Calculated properties

Task: estimate the HSEsol result for MgAgAs in F-43m.
Answer: theoretical density 5.84 g cm⁻³

Task: estimate the r2SCAN+U result for FeOsO4 in P312.
Answer: magnetic moment 0.7 Bohr magnetons per atom

Q: What does r2SCANh give for Ba2BN2H in Cmcm?
A: The magnetic moment is 0.0 Bohr magnetons per atom.

As measured, BPO4 (I-4) has a size of the birefringence of 0.0052 (at 1014 nm). As measured, BPO4 (quartz type, P3121) has a refractive index of 1.642 (at 589 nm).
Q: What does r2SCAN with independent particles and G0W0's gap, at long wavelengths give for boron orthophosphate in P-43n (gap: G0W0, wavelength: 157, thickness: 500)?
A: The independent-particle refractive index in the long-wavelength limit is 1.44 and the zero-frequency birefringence at the independent-particle level is 0.000.

Task: estimate the HSE06 result for NaCaSb in F-43m.
Answer: calculated direct band gap 2.53 eV

When LaAl2Ge2 (P-3m1) is measured, the volume is 22.43 Å³/atom (diffraction).
Q: What does PBE give for LaAl2Ge2 (lanthanum aluminum germanide) in R-3m?
A: The average volume per atom is 24 Å^3/atom.

Task: estimate the PBE result for NaNbS2 (sodium niobium sulfide) in P63/mmc.
Answer: calculated direct band gap 1.36 eV

Task: estimate the r²SCAN result for Na2GeTaO5F in Pc.
Answer: rigidity modulus 86.8 GPa and elastic modulus (E) 208 GPa